DFT results

Co4ZnSi3 (R3) (-1.6% biaxial strain in the (0001) plane) was studied in r2SCAN meta-GGA, where its lattice constant a equals 6.130 Å, its lattice constant c equals 7.935 Å, its density equals 7.435 g/cm³, its mean distance to the nearest neighbour equals 2.263 Å, its shortest distance from Zn to its first shell of neighbours equals 2.390 Å and its longest distance from Zn to its first shell of neighbours equals 2.712 Å.
Within GGA-PBEsol, FeCo2Ga4 (I4/mmm) (-2.4% biaxial strain in the (001) plane) is found to have a lattice constant a of 5.469 Å, a lattice constant c of 5.878 Å, a density of 8.551 g/cm³, a mean distance to the nearest neighbour of 2.429 Å, a shortest distance from Ga to its first shell of neighbours of 2.429 Å and a longest distance from Ga to its first shell of neighbours of 2.429 Å.
Within r2SCAN meta-GGA, Sr₄Ag₃Sn (#25) is found to have a lattice constant a of 4.522 Å, a lattice constant b of 4.834 Å, a lattice constant c of 11.97 Å, a density of 5.031 g/cm³, a mean distance to the nearest neighbour of 3.140 Å and a shortest distance from Sn to its first shell of neighbours of 2.949 Å.
Within r2SCAN meta-GGA, indium arsenide (#63) is found to have a lattice constant a of 5.745 Å, a lattice constant b of 5.764 Å, a lattice constant c of 17.21 Å, a density of 6.636 g/cm³ and a mean distance to the nearest neighbour of 2.696 Å. In the lab, InAs (cubic, F-43m) shows a density of 5.667 g/cm³ (300 K).
Within r2SCAN meta-GGA, Fe₈Pt (#139) (spins ferromagnetic) is found to have a lattice constant a of 8.721 Å, a lattice constant c of 2.895 Å, a density of 9.681 g/cm³ and a mean distance to the nearest neighbour of 2.464 Å.
YScSe₂O₆F₂ (#6) (+0.8% biaxial strain in the (010) plane) was studied in r2SCAN meta-GGA, where its lattice constant a equals 4.287 Å, its lattice constant b equals 6.828 Å, its lattice constant c equals 6.478 Å, its density equals 3.743 g/cm³, its mean distance to the nearest neighbour equals 1.847 Å and its shortest distance from Y to its first shell of neighbours equals 2.142 Å.
Within rev-vdW-DF2, WOBr₂I₂ (#1) is found to have a lattice constant a of 7.000 Å, a lattice constant b of 7.014 Å, a lattice constant c of 7.596 Å, a density of 5.910 g/cm³ and a mean distance to the nearest neighbour of 2.363 Å.
Within r2SCAN meta-GGA, BaAlBr6 (Fm-3m) (at 6 GPa) is found to have a lattice constant a of 10.60 Å, a density of 3.586 g/cm³, a mean distance to the nearest neighbour of 2.447 Å, a shortest distance from Br to its first shell of neighbours of 2.379 Å, a longest distance from Br to its first shell of neighbours of 2.379 Å and a change in volume of -17.71 %.
Within GGA-PBEsol, Nb4Mo2Co7 (R3m) is found to have a lattice constant a of 4.766 Å, a lattice constant c of 25.49 Å, a density of 9.694 g/cm³, a mean distance to the nearest neighbour of 2.476 Å, a shortest distance from Nb to its first shell of neighbours of 2.552 Å and a longest distance from Nb to its first shell of neighbours of 3.048 Å.
Within r2SCAN meta-GGA, Ti₅Mo₂ (#139) is found to have a lattice constant a of 3.109 Å, a lattice constant c of 24.22 Å, a density of 6.120 g/cm³ and a mean distance to the nearest neighbour of 2.770 Å.
CdZn4S2Se3 (I-4m2) was studied in GGA-PBEsol, where its lattice constant a equals 3.955 Å, its lattice constant c equals 28.28 Å, its density equals 5.066 g/cm³ and its mean distance to the nearest neighbour equals 2.401 Å.
C3H12GaN (R3m) (at 8 GPa) was studied in HSE06+D3, where its lattice constant a equals 8.228 Å, its lattice constant c equals 5.902 Å, its density equals 1.898 g/cm³, its mean distance to the nearest neighbour equals 1.213 Å, its shortest distance from H to its first shell of neighbours equals 1.087 Å and its longest distance from H to its first shell of neighbours equals 1.531 Å. When C3H12GaN (R3m) at ambient pressure is measured, a = 9.297, c = 6.665 Å (150 K, diffraction).
Ni8Zn (I4/mmm) (-1% uniaxial strain along [110]) was studied in GGA-PBEsol, where its lattice constant a equals 7.373 Å, its lattice constant c equals 3.500 Å, its density equals 9.338 g/cm³, its mean distance to the nearest neighbour equals 2.434 Å, its shortest distance from Ni to its first shell of neighbours equals 2.425 Å and its longest distance from Ni to its first shell of neighbours equals 2.493 Å.
Within r2SCAN meta-GGA, RbKAg₂Cl₆ (#2) (remark: doubtful: two programs disagree under PBEsol) is found to have a lattice constant a of 4.311 Å and a shortest distance from K to its first shell of neighbours of 3.063 Å.
copper(I) perrhenate (#110) was studied in r2SCAN meta-GGA, where its lattice constant a equals 13.78 Å, its lattice constant c equals 7.529 Å, its density equals 5.833 g/cm³ and its mean distance to the nearest neighbour equals 1.768 Å. Measurements on it find a = 13.697, c = 7.773 Å (single crystal, single-crystal X-ray diffraction). Measurements on CuReO4 (phase not stated) find a density of 5.7 g/cm³.
Within HSE06+D3, germanium tetrafluoride (#15) (+3% biaxial strain in the (010) plane) is found to have a lattice constant a of 9.469 Å, a lattice constant b of 4.403 Å, a lattice constant c of 8.800 Å, a density of 3.019 g/cm³, a mean distance to the nearest neighbour of 1.690 Å and a shortest distance from F to its first shell of neighbours of 1.690 Å. In experiments on unstrained GeF4 (I-43m), the density is 3.148 g/cm³ (solid).
chalcopyrite copper aluminum disulfide (#122) was studied in r2SCAN meta-GGA, where its lattice constant a equals 5.293 Å, its lattice constant c equals 10.46 Å, its density equals 3.503 g/cm³, its mean distance to the nearest neighbour equals 2.272 Å, its shortest distance from Cu to its first shell of neighbours equals 2.306 Å and its longest distance from Cu to its first shell of neighbours equals 2.306 Å. In experiments on it, a = 5.323, c = 10.44 Å (chalcopyrite, 298 K) and the density is 3.45 g/cm³.
valentinite (antimony trioxide) was studied in rev-vdW-DF2, where its lattice constant a equals 4.911 Å, its lattice constant b equals 12.39 Å, its lattice constant c equals 5.425 Å, its density equals 5.864 g/cm³, its mean distance to the nearest neighbour equals 2.030 Å and its shortest distance from Sb to another atom equals 2.020 Å. When Sb2O3 (Pccn) is measured, a = 4.9, b = 12.449, c = 5.41 Å (diffraction, on the paper's own axes) and the density is 5.76 g/cm³ (valentinite, printed as specific gravity).
Within r2SCAN meta-GGA, Mg3CdZn3O7 (R3m) (-1.2% biaxial strain in the (0001) plane) is found to have a lattice constant a of 3.221 Å, a lattice constant c of 57.19 Å, a density of 4.784 g/cm³, a mean distance to the nearest neighbour of 1.973 Å, a shortest distance from O to its first shell of neighbours of 1.941 Å and a longest distance from O to its first shell of neighbours of 2.204 Å.
NiCo₃Ge₃Si (#146) was studied in r2SCAN meta-GGA, where its lattice constant a equals 6.439 Å, its lattice constant c equals 7.857 Å, its density equals 8.502 g/cm³, its mean distance to the nearest neighbour equals 2.348 Å, its shortest distance from Ge to its first shell of neighbours equals 2.357 Å and its longest distance from Ge to its first shell of neighbours equals 2.846 Å.
Within r2SCAN meta-GGA, Sr₄Zn₈SnGeSi₆ (#121) (at 2.5 GPa) is found to have a lattice constant a of 6.055 Å, a lattice constant c of 20.95 Å, a density of 5.332 g/cm³, a mean distance to the nearest neighbour of 2.631 Å, a shortest distance from Zn to its first shell of neighbours of 2.399 Å and a longest distance from Zn to its first shell of neighbours of 2.670 Å.
Within HSE06+D3, C₄H₁₂CuN₂O₄ (#14) (at 0.5 GPa) is found to have a lattice constant a of 5.338 Å, a lattice constant b of 10.15 Å, a density of 1.927 g/cm³, a mean distance to the nearest neighbour of 1.148 Å, a shortest distance from Cu to its first shell of neighbours of 1.968 Å and a longest distance from Cu to its first shell of neighbours of 2.016 Å. Measurements on C4H12CuN2O4 (P21/c) find a = 5.452, b = 10.22, c = 7.518 Å (single crystal, 295 K, single-crystal X-ray diffraction, on the paper's own axes).
Ti₂CrIr₂CuGa₂ (#115) was studied in GGA-PBEsol, where its lattice constant a equals 4.250 Å, its lattice constant c equals 6.035 Å, its density equals 11.20 g/cm³, its mean distance to the nearest neighbour equals 2.595 Å, its shortest distance from Cu to its first shell of neighbours equals 2.603 Å and its longest distance from Cu to its first shell of neighbours equals 2.624 Å.
Hf2Co3Ni4 (C2/m) (-0.8% biaxial strain in the (010) plane) was studied in r2SCAN meta-GGA, where its lattice constant a equals 4.560 Å, its lattice constant b equals 8.144 Å, its lattice constant c equals 6.264 Å, its density equals 11.42 g/cm³, its mean distance to the nearest neighbour equals 2.408 Å and its shortest distance from Ni to its first shell of neighbours equals 2.360 Å.
Sb₃Se₄ (#166) was studied in r2SCAN+D3(BJ), where its lattice constant a equals 4.197 Å, its lattice constant c equals 37.11 Å, its density equals 5.995 g/cm³, its mean distance to the nearest neighbour equals 2.838 Å, its shortest distance from Sb to its first shell of neighbours equals 2.789 Å and its longest distance from Sb to its first shell of neighbours equals 3.057 Å.
Within HSE06 hybrid DFT, In₃AlSbP₂As (#46) (-2% biaxial strain in the (001) plane) is found to have a lattice constant a of 8.297 Å, a lattice constant b of 8.346 Å, a lattice constant c of 12.25 Å, a density of 4.932 g/cm³, a mean distance to the nearest neighbour of 2.528 Å and a shortest distance from Al to its first shell of neighbours of 2.429 Å.
MgCd₅ZnTe₇ (#160) (+2% uniaxial strain along [11-20]) was studied in r2SCAN meta-GGA, where its lattice constant a equals 4.574 Å, its lattice constant c equals 78.37 Å, its density equals 5.346 g/cm³, its mean distance to the nearest neighbour equals 2.789 Å, its shortest distance from Te to its first shell of neighbours equals 2.654 Å and its longest distance from Te to its first shell of neighbours equals 2.841 Å.
MnNi2 (P21/m) (-3% uniaxial strain along [100]) was studied in GGA-PBEsol, where its lattice constant a equals 2.406 Å, its lattice constant b equals 4.048 Å, its lattice constant c equals 6.638 Å, its density equals 9.000 g/cm³, its mean distance to the nearest neighbour equals 2.406 Å and its shortest distance from Ni to its first shell of neighbours equals 2.406 Å.
Within r2SCAN meta-GGA, Ta5Sn (Cmmm) is found to have a lattice constant a of 4.618 Å, a lattice constant b of 13.74 Å, a lattice constant c of 3.499 Å, a density of 15.31 g/cm³ and a mean distance to the nearest neighbour of 2.850 Å.
Within r2SCAN meta-GGA, SrAg₃Al₂ (#191) (+3% uniaxial strain along [0001]) is found to have a lattice constant a of 5.738 Å, a lattice constant c of 4.394 Å, a density of 6.166 g/cm³, a mean distance to the nearest neighbour of 2.845 Å, a shortest distance from Ag to its first shell of neighbours of 2.752 Å and a longest distance from Ag to its first shell of neighbours of 2.869 Å.
Within r2SCAN meta-GGA, Mo₂Pt₃ (#156) (at 12 GPa) is found to have a lattice constant a of 2.752 Å, a lattice constant c of 22.57 Å, a density of 17.43 g/cm³ and a mean distance to the nearest neighbour of 2.696 Å.
Within HSE06 hybrid DFT, PdGeS (#29) (+1.5% biaxial strain in the (010) plane) is found to have a lattice constant a of 5.964 Å, a lattice constant b of 5.898 Å, a lattice constant c of 5.929 Å, a density of 6.723 g/cm³, a mean distance to the nearest neighbour of 2.358 Å and a shortest distance from Ge to its first shell of neighbours of 2.302 Å.